BaCuBiTe3 (P21/m, no. 11); GGA-PBEsol; volume per atom: 32 Å3/atom
Ti3Al7 (C2/m, no. 12); GGA-PBEsol; volume per atom: 16 Å3/atom
In3Se3S (R-3m, no. 166); GGA-PBEsol; volume per atom: 26 Å3/atom
KRbCa2As2 (P4mm); HSE; volume per atom: 34 Å3/atom
RbCdGeAs2 (P-1); PET-MAD-S 1.6 (machine-learned potential); volume per atom: 28 Å3/atom [experimental value: volume = 27.30 Å³/atom (173 K, diffraction)]
Tl2MnBr4Cl2 (I4/mmm, no. 139); r²SCAN; volume per atom: 29 Å3/atom
A15 Cr; r²SCAN; volume per atom: 11 Å3/atom [experimental value: Cr (Im-3m): volume = 11.99 Å³/atom (diffraction)]
YCuIn (P-62m, no. 189); GGA-PBEsol; volume per atom: 20 Å3/atom
CaLaAgTe3 (P21/m, no. 11); r²SCAN; volume per atom: 32 Å3/atom
Al6As5Se (C2/m, no. 12); MACE-MPA-0 (machine-learned potential); volume per atom: 18 Å3/atom
SnSi3C2Ge2 (Fmm2, no. 42); GGA-PBEsol; volume per atom: 16 Å3/atom
Ta4Nb2Mo (Cmmm, no. 65); GGA-PBEsol; volume per atom: 18 Å3/atom
Ba2Mg5Ag5 (Pmmm, no. 47); r²SCAN; volume per atom: 25 Å3/atom
RbBaHgBi (F-43m, no. 216); HSE; volume per atom: 40 Å3/atom
Rb5CuBiSb (R3m, no. 160); PET-OMat-S+D3(BJ) (machine-learned potential); volume per atom: 40 Å3/atom
B8P2As2Bi3Sb (Pm, no. 6); HSE; volume per atom: 16 Å3/atom
Y4Ga2Sn3Ge (Cm, no. 8); HSEsol; volume per atom: 24 Å3/atom
MoWNi6Ga4 (I4/mmm, no. 139); r²SCAN; volume per atom: 12 Å3/atom
LaRhIn2 (Cmcm, no. 63); GGA-PBEsol; volume per atom: 22 Å3/atom [experimental value: volume = 22.85 Å³/atom (diffraction)]
NbPt2 (I4/mmm, no. 139); MACE-MPA-0 (machine-learned potential); volume per atom: 17 Å3/atom [experimental value: NbPt2 (Immm): volume = 15.60 Å³/atom (diffraction)]
HfTiSnS6 (Cm, no. 8); r2SCAN+D3(BJ); volume per atom: 22 Å3/atom
Ra2MgF6 (I4/mmm, no. 139); PET-MAD-S 1.6 (machine-learned potential); volume per atom: 17 Å3/atom
Co (P6/mmm, no. 191); GGA-PBEsol; volume per atom: 11 Å3/atom [experimental value: Co (Fm-3m): volume = 11.13 Å³/atom (291 K, diffraction)]
double perovskite Ba2ScTaO6 (Fm-3m); HSE; volume per atom: 14 Å3/atom
CaLa2Au6 (P6/mmm, no. 191); HSE; volume per atom: 24 Å3/atom
Ti2Nb2Mo5 (Immm, no. 71); r²SCAN; volume per atom: 16 Å3/atom
Na2BeGeCl6 (R3, no. 146); r²SCAN; volume per atom: 25 Å3/atom
Sb4Se4TeS (C2/m, no. 12); r2SCAN+D3(BJ); volume per atom: 27 Å3/atom
Pt3In2Sb (Cmcm, no. 63); PET-MAD-S 1.6 (machine-learned potential); volume per atom: 20 Å3/atom
RbCaBrI2 (P21/m, no. 11); r²SCAN; volume per atom: 43 Å3/atom
Bi2Sb2STe5 (P2/m, no. 10); rVV10; volume per atom: 34 Å3/atom
NbP2 (P-1, no. 2); r²SCAN; volume per atom: 16 Å3/atom